We ran DFT-PBEsol on Sr2CdReO6 (space group Fm-3m, cubic) and found that its energy of formation is -2.23 eV per atom.
We ran DFT (LDA) on PbAs2CSe5 (space group P3m1, trigonal) and found that its energy of formation is 0.40 eV per atom.
We ran DFT-PBE on Pb4TeSeS2 (space group Fmm2, orthorhombic) (remark: doubtful: it includes the strain energy of another functional's geometry) and found that its energy of formation is -0.32 eV per atom.
When barium calcium tungsten oxide (Ba2CaWO6) (space group I4/m, tetragonal) is calculated with DFT-r2SCAN (remark: doubtful: it includes the strain energy of another functional's geometry), the energy of formation is -3.10 eV per atom.
We ran DFT-PBEsol on SnSi5C3Ge3 (space group Pm, monoclinic) and found that its energy of formation is 0.28 eV per atom.
We ran r2SCAN+D3(BJ) on Li2NF (space group P-6m2, hexagonal) (remark: doubtful: it includes the strain energy of another functional's geometry) and found that its energy of formation is -1.78 eV per atom.
We ran DFT-PBEsol on Mg4OsN4 (space group P-43m, cubic) and found that its energy of formation is 0.09 eV per atom.
We ran PW91 on ZrIr6Ge3Si3 (space group P-6m2, hexagonal) (remark: doubtful: it includes the strain energy of another functional's geometry) and found that its energy of formation is -0.28 eV per atom.
We ran DFT-PBE on NiSn4 (space group Ccce, orthorhombic) and found that its energy of formation is -0.09 eV per atom.
When NaZnVO4 (space group Cmcm) is calculated with LAK (remark: doubtful: it includes the strain energy of another functional's geometry), the energy of formation is -2.36 eV per atom.
We ran SCAN on GaAl3N4 (space group Cm, monoclinic) (ordered Cm structure with 46% unlike-atom pairs) (remark: doubtful: it includes the strain energy of another functional's geometry) and found that its energy of formation is -1.44 eV per atom.
When WHf2SnS8 (space group C2/m, monoclinic) is calculated with DFT-PBEsol (remark: doubtful: it includes the strain energy of another functional's geometry), the energy of formation is -1.00 eV per atom.
When Sr2SnTiO6 (space group Amm2, orthorhombic) is calculated with SevenNet-l3i5 (machine-learned potential), the energy of formation is -2.66 eV per atom.
When Si3N4 (P63/m) is measured, the formation enthalpy is -828 kJ/mol (powder, 298.15 K, fluorine combustion calorimetry). We ran optB88-vdW on beta-Si3N4 (space group P63/m) (remark: doubtful: it includes the strain energy of another functional's geometry) and found that its energy of formation is -1.24 eV per atom.
When PtNi5 (space group Pmmm, orthorhombic) is calculated with DFT-r2SCAN (remark: doubtful: it includes the strain energy of another functional's geometry), the energy of formation is -0.02 eV per atom.
We ran DFT-PBE on TaVCN (space group Pmm2) and found that its energy of formation is -0.63 eV per atom.
We ran DFT-PBEsol on Hf3Cr2Al3 (space group P6_3/mcm, hexagonal) and found that its energy of formation is -0.20 eV per atom.
We ran DFT-r2SCAN on κ-Fe3AlC (space group Pm-3m) (remark: doubtful: it includes the strain energy of another functional's geometry) and found that its energy of formation is 0.02 eV per atom.
When GeSe2O6 (space group P2_1/c, monoclinic) is calculated with DFT-PBE, the energy of formation is -1.05 eV per atom.
We ran DFT (LDA) on LiNa3O2 (space group R-3m, rhombohedral) and found that its energy of formation is -1.39 eV per atom.
When Hf2SSe3 (space group C2, monoclinic) is calculated with DFT-PBEsol, the energy of formation is -1.00 eV per atom.
We ran SevenNet-l3i5+D3(BJ) (machine-learned potential) on Zr2GeO6 (space group P-3m1) and found that its energy of formation is -2.59 eV per atom.
When Li4TiS3O (space group Cmc2_1, orthorhombic) is calculated with RPBE (remark: doubtful: it includes the strain energy of another functional's geometry), the energy of formation is -1.55 eV per atom.
When Sn2Si4C3Ge3 (space group P3m1, trigonal) is calculated with rev-vdW-DF2, the energy of formation is 0.39 eV per atom.
In experiments on Ag0.5Au0.5 (alloy, Fm-3m), the formation enthalpy is -0.95 kcal/mol (solid solution). We ran WC on AuAg (space group R-3m, rhombohedral) and found that its energy of formation is -0.04 eV per atom.
We ran r2SCAN+rVV10 on Ge2Bi2SeTe4 (space group Cm, monoclinic) and found that its energy of formation is -0.13 eV per atom.
When Zr2Pt3S2Se8 (space group P-3m1, trigonal) is calculated with DFT (LDA) (remark: doubtful: it includes the strain energy of another functional's geometry), the energy of formation is -0.85 eV per atom.
We ran revTPSS on HfZrW2Re2 (space group Imm2, orthorhombic) (remark: doubtful: it includes the strain energy of another functional's geometry) and found that its energy of formation is -0.26 eV per atom.
When LuOBiS2 (space group P4/nmm, tetragonal) is calculated with MACE-MPA-0+D3(BJ) (machine-learned potential), the energy of formation is -1.88 eV per atom.
When Nb2ZrO6 (space group Immm, orthorhombic) is calculated with DFT-PBE, the energy of formation is -2.66 eV per atom.
When Eu2Os5GaSi8 (space group I4/mmm, tetragonal) is calculated with PBE+U, the energy of formation is -0.16 eV per atom.
We ran DFT (LDA) on GeInSb3Te7 (space group P3m1) (remark: doubtful: it includes the strain energy of another functional's geometry) and found that its energy of formation is -0.12 eV per atom.